r²SCAN gives ZrGa2Al (I-4m2) a resistivity at 300 K of 13 μΩ cm.
AM05 predicts that Y3SnSb4 (Pm-3m) has a density of states within about 0.4 eV of the Fermi level of 0.343 states/eV per atom.
HSE predicts that LuScInF7 (Amm2) has a calculated band gap of 5.0 eV.
HSE gives SrHN (Cmcm) a calculated band gap of 2.4 eV.
GGA-PBEsol gives LiCdSeCl (R3m) (in the unit cell of LiMgSeCl) a calculated smallest direct gap of 1.546 eV.
GGA-PBEsol predicts that ZrRuRhGa (F-43m) has a bulk modulus of 211 GPa.
r²SCAN gives Mn5Ru (Cmmm) (remark: doubtful: it relaxed to a cell whose proportions differ from the given one's by over 8%) a density of states within about 0.2 eV of the Fermi level of 0.768 states/eV per atom, a spin polarisation near the Fermi level of -20.58 %, a shear modulus (Hill average) of 71.97 GPa, a Young's modulus (Hill average) of 175.7 GPa, a largest spin moment on one atom of 3.718 μB and a Poisson's ratio (Hill average) of 0.220.
PET-OMAD-S (machine-learned potential) gives Zr6Ge2Al (P-62m) a volume of 20 Å³ per atom.
r2SCAN+D3(BJ)-ATM gives ZrTiBr8 (P2) a volume of 31 Å³ per atom.
r²SCAN gives GaAl3As4 (P-4m2) a calculated smallest direct gap of 1.802 eV. In the lab, Ga0.25Al0.75As (alloy, F-43m) shows a smallest direct gap of 2.42 eV (300 K, Schottky barrier photoresponse).
GGA-PBEsol gives Ba3Cd3SbAs2H3 (R3) (on the lattice of Ba3Mg3SbAs2H3) (remark: doubtful) a static dielectric constant of 19.
HSEsol+SOC predicts that ScBi3Se4Te2 (Cm) has a calculated band gap of 0.5 eV.
MACE-MPA-0 (machine-learned potential) predicts that SrPbHf2S4O2 (Imm2) (remark: doubtful: the cell and its end members may not have kept one structure) has an energy of mixing from SrPbHf2O6 and SrPbHf2S6 in the Imm2 structure of 20.54 meV/atom.
HISS gives V2Fe (P-3m1) (at a pressure of 2.5 GPa) a volume of 12 Å³ per atom.
GGA-PBEsol gives wurtzite CdS (P63mc) (-0.75% uniaxial strain parallel to [1-100]) a volume of 25 Å³ per atom. In the lab, unstrained CdS (P63mc) shows a volume of 25.12 Å³/atom (diffraction).
GGA-PBEsol gives SrCaLa2Pt (P4/mmm) a bulk modulus of 38 GPa.
CHGNet 0.3.0 (machine-learned potential) gives W2NiAl3 (R-3m) (-3% uniaxial strain parallel to [0001]) a lowest optical phonon at the zone centre (negative if imaginary) of -79.80 cm⁻¹.
GGA-PBEsol predicts that rocksalt CaO (remark: without LO-TO splitting) has a highest zone-center phonon frequency of 273 cm⁻¹. In experiments on CaO (Fm-3m), the highest zone-centre phonon is 295 cm⁻¹ (infrared dielectric response).
HSE gives InCu2Sn4 (R-3m) (ε_biax = +2% in the (11-20) plane) a lowest optical phonon at the zone centre (negative if imaginary) of 48.57 cm⁻¹.
HSE gives GaAlB2P4 (Amm2) (in the unit cell of GaAlB2As4) a calculated band gap of 1.8 eV.
GGA-PBEsol predicts that La2MnFeO6 (R-3) has a volume of 11 Å³ per atom.
r²SCAN predicts that LuAlTa2O8 (P2/m) has a calculated band gap of 2.9 eV.
HSE gives NbVMn2 (Cmmm) a density of states within about 0.4 eV of the Fermi level of 0.234 states/eV per atom.
GGA-PBEsol predicts that Ca2TeCl2 (P-3m1) has a long-wavelength refractive index (mean over directions) of 2.139 and a birefringence (extraordinary less ordinary index) of -0.133.